DFT results

crystal	symmetry	functional	result	experiment
trippkeite (CuAs2O4)	-	LDA	maximum Gamma-point phonon wavenumber with the LO-TO correction 767 1/cm	-
AuEuSb	P63/mmc	revPBE	net magnetization 2.33 μ_B/atom	saturation moment per atom 2.273 μB (single crystal, in a saturating field, in the basal plane, Isothermal magnetization at 2 K)